Simulation summary

crystal & symmetry & system & functional & remark & result & measured \\
\hline
TaNb2N3 & P63/mmc, hexagonal & - & r2SCAN meta-GGA & - & atomic volume 10.6 A^3/atom & - \\
BaCaAu2Ag2 & P-3m1, trigonal & - & WC & - & near-Fermi-level density of states (DOS, window half-width ≈ 0.2 eV) 0.343 states/eV per atom & - \\
W2AlNi & Pmm2 & on the lattice of W2IrNi & r²SCAN+rVV10 & - & calculated band gap 0.00 eV & - \\
ZnGa2Se4 & P-42m, tetragonal & - & HSE06 hybrid DFT & without LO-TO splitting & ω_max(Γ) 274 cm-1 & ZnGa2Se4 (alloy, I-42m): highest zone-centre phonon = 265.3 cm⁻¹ (Raman) \\
LaLuO3 & Pmn21, orthorhombic & - & r2SCAN meta-GGA & - & crystallographic density Dx 8.623 g/cm3; mean distance to the closest neighbouring atom 2.274 angstrom; unit cell dimension a 3.403 angstrom; b lattice parameter 6.097 angstrom; c lattice constant 13.43 angstrom; average distance from La to its 6 nearest neighbors 2.466 angstrom & - \\
Ca2SnSeS2 & C2 & - & r2SCAN meta-GGA & - & directionally averaged hole effective mass (harmonic mean) 0.277 m0; highest Γ-point phonon frequency of the simulation cell 238.4 cm-1; Ca2SnS3–Ca2SnSe3 mixing energy (Immm endmembers as reference) 7.598 meV per atom & - \\
Ir4NbV3 & I4/mmm, tetragonal & - & HSE06 hybrid DFT & - & lowest q = 0 optical phonon frequency ν_opt (minus sign if imaginary) 68.60 cm-1 & - \\
InAl3P3As & P3m1, trigonal & - & HSE06 hybrid DFT & - & calculated band gap 2.14 eV & - \\
SrCaRh4Sn4 & Cmmm, orthorhombic & +1.5% axial strain in the [001] direction & r²SCAN+rVV10 & - & near-Fermi-level density of states (DOS, window half-width ≈ 0.2 eV) 0.394 states/eV per atom & - \\
NaLuPo2 & R-3m, rhombohedral & +1.6% axial strain in the [11-20] direction & GGA-PBEsol & - & atomic volume 32.3 A^3/atom & - \\
antiperovskite Ca3SnO & - & under biaxial strain of +0.75% in the (111) plane & rev-vdW-DF2 & - & atomic volume 22.8 A^3/atom & unstrained Ca3SnO (Pm-3m): volume = 22.59 Å³/atom (diffraction) \\
ScAl3 & R-3m, rhombohedral & at the lattice parameters of YAl3 & GGA-PBEsol & - & near-Fermi-level density of states (DOS, window half-width ≈ 0.4 eV) 0.402 states/eV per atom & - \\
BeGaAlSe4 & I-4, tetragonal & (001) in-plane biaxial strain of +1.6%, no out-of-plane cell relaxation & HSE06 hybrid DFT & - & calculated lowest direct bandgap 2.626 eV; strain energy Es 3.962 meV per atom; average in-plane stress (σxx + σyy)/2 (tensile > 0) 1.706 GPa & - \\
WMnNiAl & F-43m & - & PET-OMat-S (machine-learned potential) & without LO-TO splitting & ω_max(Γ) 319 cm-1 & - \\
KAgO2 & C2/c, monoclinic & under biaxial strain of +0.5% in the (001) plane & r²SCAN+D4 & - & atomic volume 19.5 A^3/atom & - \\
Al2B3N5 & Imm2, orthorhombic & (001) in-plane biaxial strain of +2%, no out-of-plane cell relaxation & B1WC & - & calculated lowest direct bandgap 4.427 eV & - \\